DFT results

* CdZnO2 (I-42d, #122), neutral cadmium monovacancy (V_Cd), 32-atom host supercell: PBEsol+D3(BJ) net spin magnetic moment per cell 1.906 Bohr magnetons, largest single-site spin moment (m_max) 0.372 Bohr magnetons
* LiNbWO6 (P-421m), neutral Nb-on-W antisite, 36-atom cell, from the pure elements: PET-MAD-S 1.6+D3(BJ) (machine-learned potential) E_form 0.39 eV
* rock-salt GaTe (Fm-3m, #225), (001) slab, 17.4 Å thick: r²SCAN-L specific surface energy 0.14 J/m²
* Ta8VMo (Cm, #8): MACE-MPA-0 (machine-learned potential) S-wave velocity of the polycrystalline material 1.767 km s⁻¹, θ_D from the mean sound velocity 229.2 K
* NiAu3As8 (R-3, #148), neutral arsenic monovacancy (V_As) (next to 1 As, 2 Au and 1 Ni), 24-atom supercell, referenced to the pure elements: DFT-HSE06 (remark: doubtful: it includes the strain energy of another functional's geometry) E_form 1.33 eV
* X2-Sc2SiO5, neutral silicon self-interstitial (Si_i), 32-atom supercell, referenced to the pure elements: DFT (LDA) E_form 4.38 eV
* AlB2-type BaGa2, neutral hydrogen at an interstitial site (H_i), in the barium-rich limit, using a cell of 24 atoms: DFT-r2SCAN E_form -0.33 eV
* TiRuSi (Pnma, #62), (100) slab, 9.0 Å thick: HISS near-Fermi-level density of states (DOS, window half-width ≈ 0.2 eV) 0.363 states/eV per atom
* Co2ZnAl3 (P4/mmm, #123), (110) slab, 4.0 Å thick: DFT-r2SCAN magnetic moment 0.40 μB/atom
* MgRuCoGe (F-43m), (110) surface, 10.4 Å film: r²SCAN+rVV10 near-Fermi-level density of states (DOS, window half-width ≈ 0.2 eV) 0.722 states/eV per atom
* FrCu3S2 (P-3m1, #164), neutral oxygen at an interstitial site (O_i), 36-atom host supercell: r²SCAN+D3(BJ)-ATM (remark: doubtful: the moment doesn't fit the electron count, so bands are partly filled on this k-mesh) theoretical widest DOS gap near the Fermi level E_F 1.452 eV, theoretical ε(lowest unoccupied) − ε(highest occupied) 0.000 eV
* IrRhZnGa (F-43m, #216): DFT-PBEsol ΔH_f -0.49 eV per atom
* Ta2MnFe (P4/mmm), (110) surface, 8.6 Å film: DFT-PBEsol magnetic moment 0.01 μB/atom
* Sr2P2O7 (C2/m, #12), (110) slab, 17.0 Å thick: N12 (remark: doubtful: it includes the strain energy of another functional's geometry) specific surface energy 0.49 J/m²
* Sc6SbSe5 (C2/m, #12), (010) slab, 17.4 Å thick: DFT-r2SCAN near-Fermi-level density of states (DOS, window half-width ≈ 0.2 eV) 0.513 states/eV per atom
* V2O5 (C2/m), sheet, 2 layers: HSE06+D3 theoretical lowest direct bandgap 3.758 eV [experiment: bulk V2O5 (Pmmn): smallest direct gap = 2.3 eV (powder, diffuse reflectance)]
* Y8AuGe5 (I-4, #82), neutral yttrium monovacancy (V_Y) (next to 3 Ge), 28-atom host supercell: DFT-HSE06 near-Fermi-level density of states (DOS, window half-width ≈ 0.4 eV) 0.383 states/eV per atom
* HfZr3Se8 (R-3m, #166), ultrathin sheet, 1-layer slab: r²SCAN+D3(BJ) hole conductivity effective mass (directional harmonic mean) 0.198 mₑ
* Ga (Cmcm, #63), (010) slab, 8.0 Å thick: TM near-Fermi-level density of states (DOS, window half-width ≈ 0.2 eV) 0.502 states/eV per atom
* CsGeBiBr6 (P312), (11-20) surface, 7.3 Å film: DFT-HSE06 (remark: doubtful: it includes the strain energy of another functional's geometry) specific surface energy 0.06 J/m²
* Nb3Si2 (P4/mbm, #127), nickel dopant on a niobium site (Ni_Nb) (6-fold site), 1/18 substitution: rMS-RPBEl near-Fermi-level density of states (DOS, window half-width ≈ 0.4 eV) 0.497 states/eV per atom
* KGeO6I (P312, #149), (11-20) slab, 10.1 Å thick: DFT-PBEsol specific surface energy 0.91 J/m²
* MnFe8 (I4/mmm), (110) surface, 5.9 Å film: MEAM (force field) specific surface energy 2.34 J/m²
* La2SbSe (R-3m): TM near-Fermi-level density of states (DOS, window half-width ≈ 0.2 eV) 0.436 states/eV per atom, avg. Fermi velocity v_F 5.707 10⁵ m/s